First-principles data

Experimentally, Fe (Im-3m) has a volume of 11.77 Å³/atom (300 K, diffraction). Within EAM (force field), hcp Fe (space group #194) is found to have a volume of 12.3 Å3/atom.
Within PET-OMAD-S (machine-learned potential), GaVC2 (space group P63mc) is found to have a volume of 11.8 Å3/atom.
hexagonal Mg$_{4}$CaSr (space group #186) was studied in PET-MAD-S 1.6 (machine-learned potential), where its volume equals 30.4 Å3/atom.
Within MACE-MPA-0 (machine-learned potential), HfTa3Se5O3 (space group Pmm2) is found to have a volume of 20.0 Å3/atom.
Within SevenNet-0 (machine-learned potential), monoclinic GaCs$_{2}$BSe$_{6}$ (space group #4) is found to have a volume of 33.4 Å3/atom.
Within DFT-PBEsol, B2 CuY is found to have a volume of 20.1 Å3/atom.
Within PET-OMAD-S (machine-learned potential), GeSiCSn (space group P3m1) is found to have a volume of 18.3 Å3/atom.
monoclinic MnTiPt$_{2}$Mg$_{2}$O$_{8}$ (space group #12) was studied in PET-OMat-S (machine-learned potential), where its volume equals 12.6 Å3/atom.
Within rev-vdW-DF2, monoclinic SnGe$_{7}$Se$_{5}$Te$_{2}$S (space group #6) is found to have a volume of 24.9 Å3/atom.
Within PET-MAD-S 1.6 (machine-learned potential), orthorhombic TiWO$_{4}$ (space group #65) is found to have a volume of 10.8 Å3/atom.
As measured, BiK3 (P63/mmc) has a volume of 45.17 Å³/atom (diffraction). Within DFT (r2SCAN), cubic BiK$_{3}$ (space group #225) is found to have a volume of 39.9 Å3/atom.
In experiments on LaN (Fm-3m), the volume is 18.62 Å³/atom (diffraction). Within MACE-MPA-0 (machine-learned potential), NaCl-type LaN is found to have a volume of 18.6 Å3/atom.
Within DFT-PBE, hexagonal Sn$_{4}$GaInP$_{2}$ (space group #187) is found to have a volume of 24.8 Å3/atom.
InGaN2 (space group P-4m2) was studied in DFT-PBE, where its volume equals 13.8 Å3/atom.
When SiO2 (C2221) is measured, the volume is 15.08 Å³/atom (diffraction). Within SevenNet-0 (machine-learned potential), orthorhombic tridymite (SiO2) (space group C2221) is found to have a volume of 15.8 Å3/atom.
monoclinic ZrHfS$_{2}$Se$_{2}$ (space group #12) was studied in PBE+D3(BJ), where its volume equals 23.1 Å3/atom.